Simulation summary

When Pd2PbBi (P-6m2) is calculated with r²SCAN, the dissimilarity of the filled palladium d states to those of copper is 0.16 eV.
When potassium tetrachlorochromate(II) (P4/mmm) is calculated with r2SCAN+U, the atomic volume is 30 A^3/atom.
When vanadium(II) oxide (Pmmn) is calculated with r²SCAN, the atomic volume is 10 A^3/atom. Experiment gives VO (Fm-3m) a volume of 8.74 Å³/atom (diffraction).
When copper monoiodide (Cm) is calculated with vdW-DF-cx, the atomic volume is 26 A^3/atom. Measurements on CuI (F-43m) find a volume of 29.08 Å³/atom (diffraction).
We ran r²SCAN on AgBaSb (P63/mmc) and found that its atomic volume is 32 A^3/atom. In experiments on it, the volume is 30.99 Å³/atom (diffraction).
We ran GGA-PBE on LaMnC (P42/mmc) and found that its max. atomic moment is 2.38 μB, its saturation magnetisation μ_0M_s is 0.00 T, its absolute value of the spin polarization at E_F is 0.0 % and its FM stabilisation energy against the most favourable competing order is -18 meV per magnetic atom.
We ran r2SCAN+U on FeCoBa2O6 (I4/mmm) and found that its formation energy is -2.0 eV per atom.
When MnRhTe (F-43m) is calculated with r²SCAN, the net spin moment is 1.4 μ_B/atom.